DFT results

crystal  symmetry  case  functional  remark  result  experiment
cubic Nb6VPt  Pm-3  -  DFT (PBEsol)  -  lowest optical phonon at the zone centre (negative if imaginary) 115.5 cm⁻¹; electron-phonon coupling constant λ 0.847; electrons' mean free path at 300 K 1.565 nm  -
Ni5AuSn6  R-3  at 8 GPa  PET-OMat-S (machine-learned potential)  -  lowest optical phonon at the zone centre (negative if imaginary) 67.95 cm⁻¹  -
tetragonal BaSe3 (barium triselenide)  P-421m  -  r2SCAN meta-GGA  -  lowest optical phonon at the zone centre (negative if imaginary) 57.67 cm⁻¹; mean lattice thermal conductivity at 300 K 1.024 W/(m K); lattice thermal conductivity across the c axis at 300 K 1.052 W/(m K); lattice thermal conductivity along the c axis at 300 K 0.968 W/(m K); mean lattice thermal conductivity at 300 K with a single isotope of each element 1.029 W/(m K)  thermal conductivity 1.07 W/(m K) (polycrystal, 295 K, total thermal conductivity of a semiconductor)
rhombohedral CsBiSeTe  R3m  -  r2SCAN meta-GGA  -  lowest optical phonon at the zone centre (negative if imaginary) 40.01 cm⁻¹; mean lattice thermal conductivity at 300 K 0.984 W/(m K); lattice thermal conductivity across the c axis at 300 K 1.021 W/(m K); lattice thermal conductivity along the c axis at 300 K 0.912 W/(m K); mean lattice thermal conductivity at 300 K with a single isotope of each element 0.985 W/(m K)  -
rhombohedral Ga7AlN8  R3m  -  DFT (PBEsol)  -  lowest optical phonon at the zone centre (negative if imaginary) 59.16 cm⁻¹; mean lattice thermal conductivity at 300 K 123.5 W/(m K); lattice thermal conductivity across the c axis at 300 K 140.6 W/(m K); lattice thermal conductivity along the c axis at 300 K 89.39 W/(m K); mean lattice thermal conductivity at 300 K with a single isotope of each element 145.9 W/(m K)  -
rhombohedral RbBaF3  R3c  -  r2SCAN meta-GGA  -  lowest optical phonon at the zone centre (negative if imaginary) 76.33 cm⁻¹  -
rhombohedral KHBr2  R-3m  -2.4% uniaxial deformation along [1-100]  DFT (PBEsol)  -  lowest optical phonon at the zone centre (negative if imaginary) 53.12 cm⁻¹  -
rhombohedral Li2CdZnSb2  R3m  -  DFT (PBEsol)  -  lowest optical phonon at the zone centre (negative if imaginary) 31.33 cm⁻¹; mean lattice thermal conductivity at 300 K 3.600 W/(m K); lattice thermal conductivity across the c axis at 300 K 3.743 W/(m K); lattice thermal conductivity along the c axis at 300 K 3.315 W/(m K); mean lattice thermal conductivity at 300 K with a single isotope of each element 3.640 W/(m K)  -
trigonal SiGe4C  P3m1  +2.25% uniaxial deformation along [1-100]  HSE06 hybrid DFT  -  lowest optical phonon at the zone centre (negative if imaginary) 68.87 cm⁻¹  -
thortveitite-type scandium pyrosilicate  -  -  DFT (PBEsol)  -  lowest optical phonon at the zone centre (negative if imaginary) 136.4 cm⁻¹  -
chalcopyrite cadmium tin diarsenide  -  -  DFT (PBEsol)  -  lowest optical phonon at the zone centre (negative if imaginary) 40.04 cm⁻¹  -
hexagonal TaAuAl  P63/mmc  -  DFT (PBEsol)  -  lowest optical phonon at the zone centre (negative if imaginary) 64.33 cm⁻¹  -
CsMgBiBr6  P312  -  SOGGA  -  lowest optical phonon at the zone centre (negative if imaginary) 25.27 cm⁻¹; mean electronic relative permittivity 3.369; long-wavelength refractive index (mean over directions) 1.835; birefringence (extraordinary less ordinary index) -0.200  -
rhombohedral Cd3Hg2STe4  R3m  -  DFT (PBEsol)  -  lowest optical phonon at the zone centre (negative if imaginary) 16.39 cm⁻¹  -
orthorhombic VAu2  Immm  -  DFT (PBEsol)  not the ground state  lowest optical phonon at the zone centre (negative if imaginary) 119.4 cm⁻¹  -
Ca4PCl5  C2/m  +2% uniaxial strain along [100]  r2SCAN meta-GGA  -  lowest optical phonon at the zone centre (negative if imaginary) 58.83 cm⁻¹; mean electronic relative permittivity 3.285; long-wavelength refractive index (mean over directions) 1.813  -
trigonal NbWS3Se  P3m1  -  r²SCAN+D3(BJ)  -  lowest optical phonon at the zone centre (negative if imaginary) 24.02 cm⁻¹  -
cubic VFeCoGa  F-43m  -  SevenNet-0 (machine-learned potential)  -  lowest optical phonon at the zone centre (negative if imaginary) 62.40 cm⁻¹  -
LaAu2Zn2  I4/mmm  +1.5% uniaxial strain along [001], other dimensions held  MACE-MPA-0 (machine-learned potential)  -  lowest optical phonon at the zone centre (negative if imaginary) 49.25 cm⁻¹  -
ScPtPdIn  F-43m  -1.2% biaxial strain in the (111) plane  MACE-MPA-0 (machine-learned potential)  -  lowest optical phonon at the zone centre (negative if imaginary) 74.21 cm⁻¹  -
hexagonal HfSi2 (hafnium disilicide)  P6222  -  r2SCAN meta-GGA  -  lowest optical phonon at the zone centre (negative if imaginary) 103.2 cm⁻¹  -
tetragonal SnAuAgIn  P42/mmc  -  SevenNet-0 (machine-learned potential)  doubtful: it relaxed to a cell whose proportions differ from the given one's by over 8%  lowest optical phonon at the zone centre (negative if imaginary) -44.12 cm⁻¹  -
Ta2NbCN2  Pm  +3% shear strain between [100] and [010]  DFT (PBEsol)  -  lowest optical phonon at the zone centre (negative if imaginary) 129.8 cm⁻¹  -
chalcopyrite MgSiAs2  I-42d  at 2 GPa  r2SCAN meta-GGA  -  lowest optical phonon at the zone centre (negative if imaginary) 82.08 cm⁻¹; mean electronic relative permittivity 8.605; long-wavelength refractive index (mean over directions) 2.933  -
orthorhombic GaAl2PSb2  Imm2  -  PET-MAD-S 1.6 (machine-learned potential)  -  lowest optical phonon at the zone centre (negative if imaginary) 67.24 cm⁻¹  -
monoclinic Sn2Pb2STe2Se  Pm  -  r²SCAN+rVV10  -  lowest optical phonon at the zone centre (negative if imaginary) 22.67 cm⁻¹  -
orthorhombic PtGeSi  Imm2  -  HSE06 hybrid DFT  -  lowest optical phonon at the zone centre (negative if imaginary) -58.07 cm⁻¹  -
tetragonal IrPdNi2Ge2  P4mm  -  MACE-MPA-0 (machine-learned potential)  -  lowest optical phonon at the zone centre (negative if imaginary) 79.34 cm⁻¹  -
rhombohedral Ta2NiAl3  R-3m  -  EAM (force field)  doubtful: it relaxed to a cell whose proportions differ from the given one's by over 8%  lowest optical phonon at the zone centre (negative if imaginary) -49.02 cm⁻¹  -
tetragonal TaAl2Cu  P4/mmm  -  SevenNet-l3i5 (machine-learned potential)  -  lowest optical phonon at the zone centre (negative if imaginary) 81.75 cm⁻¹  -
tetragonal BaPdZn2Si  I4mm  strained +3% in shear between [110] and [001]  DFT (PBEsol)  -  lowest optical phonon at the zone centre (negative if imaginary) 76.62 cm⁻¹  -
trigonal HgO (mercury oxide)  P3221  -  rVV10  -  lowest optical phonon at the zone centre (negative if imaginary) 37.31 cm⁻¹  -